Calculations on Sn2Si4GeC in Pm, monoclinic (+1.12% shear strain between [001] and [010]) with r²SCAN yield an avg. NN distance rNN of 2.204 Å, a minimum first-shell distance around Sn of 2.331 Å and a longest Sn–neighbour distance in the first coordination sphere of 2.732 Å.
Calculations on NiPdCoFe in P2/m, monoclinic (+1% biaxial strain in the (001) plane, other dimensions held) with WC yield a density of electronic states g(E) within roughly 0.2 eV on either side of the Fermi level of 0.940 states/eV per atom, a mean Fermi speed of 3.137 10⁵ m/s, a spin polarisation near the Fermi level of -68.67 %, a maximum site-projected spin moment of 2.924 Bohr magnetons, a strain-induced change in total energy of 3.946 meV per atom and a mean in-plane stress σ∥ (positive = tensile) of 5.081 GPa.
Calculations on 3R graphite (C) (+2% uniaxial strain along [0001], other dimensions held) with r²SCAN+rVV10 yield a reflectance (589 nm) of 26.96 %, a real part of the complex refractive index at 589 nm of 2.509, an extinction coefficient at 589 nm of 1.195, a real part of the complex refractive index at 193 nm of 0.840 and an extinction coefficient at 193 nm of 0.613. In the lab, unstrained C (diamond, Fd-3m) shows a refractive index of 2.42 (at 514.5 nm).
With optB88-vdW, we obtain for Au6Sn2Bi3Sb in Amm2 (+1.6% uniaxial strain along [001]) a computed band-gap energy of 0.0 eV.
Calculations on corundum-type In2O3 in R-3c, rhombohedral (+1.5% shear strain between [0001] and [1-100]) with r²SCAN yield a computed band-gap energy of 1.8 eV. In experiments on unstrained In2O3 (corundum type, R-3c), the band gap is 3.0 eV (approximate).
With MACE-MPA-0 (machine-learned potential), we obtain for TiSc2C3 in P-3m1, trigonal an isotropic shear modulus μ (Hill approximation) of 91.74 GPa, a Young's modulus (Voigt–Reuss–Hill average) of 230.9 GPa, an elastic tensor component C11 of 276.0 GPa, an elastic tensor component C12 of 88.68 GPa, an elastic tensor component C13 of 107.2 GPa and an elastic tensor component C33 of 276.3 GPa.
Calculations on MgSiAsP in C2, monoclinic (C2 order) with MGGAC yield an electron effective mass m* of 0.36 m_e.
With PBEsol, we obtain for GaIn6P2Sb5 in R3m, rhombohedral (at 3 GPa) a computed band-gap energy of 0.0 eV.
With r²SCAN, we obtain for NiCoFe6 in P-6m2, hexagonal a formation energy of 0.1 eV per atom.
With r²SCAN+rVV10, we obtain for TlMoOCl4 in C2, monoclinic (+1% uniaxial strain along [001]) a longest O–neighbour distance in the first coordination sphere of 1.696 Å and a mean lateral strain ε_lat of -0.337 %.
With r²SCAN, we obtain for KLaSn2O6 in I-42m (-1% biaxial strain in the (001) plane) an electron effective mass m* of 0.34 m_e.
Calculations on C34H42N6NiS4 in P-1, triclinic (at 3 GPa) with rev-vdW-DF2 (remark: doubtful: the cell isn't fully relaxed) yield a volume of 8 A^3/atom. When C34H42N6NiS4 (P-1) at ambient pressure is measured, the volume is 10.96 Å³/atom (296 K, diffraction).